DFT results

rhombohedral B5AlN6 (#146), uniaxial strain ∥ [0001]: +2%; HSE06@PBE; theoretical Eg (direct) 6.990 eV
orthorhombic W2TeO9 (#74), Imma ordering, 67% unlike pairs; r²SCAN (remark: doubtful: it includes the strain energy of another functional's geometry); formation energy per atom -1.82 eV per atom
trigonal Sn2ZrBa3O9 (#164); GGA-PBEsol; V/N 14.3 Å³ per atom
trigonal Sn2Si4C5Ge (#156), +3.6% biaxial strain parallel to (10-10); SevenNet-0 (machine-learned potential); total energy per atom referenced to zero strain 28.00 meV/atom; mean in-plane stress (negative in compression) 8.637 GPa
monoclinic MoTiHf2Si4 (#6); r²SCAN; formation energy per atom -0.64 eV per atom
trigonal PtSnSe4 (#156); GGA-PBEsol (remark: doubtful: it includes the strain energy of another functional's geometry); formation energy per atom -0.32 eV per atom
tetragonal Pt3Pd3CoMn (#115); SevenNet-l3i5 (machine-learned potential); formation energy per atom -0.17 eV per atom
HgGe4S5 (I4/mmm); PET-OMat-S (machine-learned potential); V/N 21.3 Å³ per atom
perovskite-type NbRbO3 (#38); PBE0; theoretical VBM–CBM gap 4.27 eV
fcc Co; GGA-PBE; average DOS within approximately ±0.2 eV of the Fermi level 1.128 states/eV per atom; average Fermi velocity 3.792 10⁵ m/s; spin polarisation of the electronic states near the Fermi level -73.42 %; largest local magnetic moment (spin contribution) 1.647 μ_B; vs measured: Co (cubic close-packed (fcc), nanocrystalline, Fm-3m): ordered moment 1.8 μB (film, 21.6 nm, for Co, 300 K, SQUID magnetometry)
monoclinic Pb2CdMgO4 (#6), under +3.6% shear between [001] and [010]; HSE06@PBE; theoretical Eg (direct) 3.110 eV
rhombohedral AlLiS2 (#160), fixed LiAlSe2 cell; PBE+D3(BJ) (remark: doubtful); directionally averaged hole effective mass (harmonic mean) 1.016 mₑ
CsCl-type CsH (Pm-3m); GGA-PBE (remark: without LO-TO splitting); highest Γ-point phonon frequency 288 1/cm
orthorhombic BiLa4Sb (#42); GGA-PBE; V/N 33.7 Å³ per atom
Al3PSb2 (I-4m2); GGA-PBE; formation energy per atom -0.28 eV per atom
cubic Ba3GeO4 (#221); GGA-PBEsol (remark: without LO-TO splitting); highest Γ-point phonon frequency 269 1/cm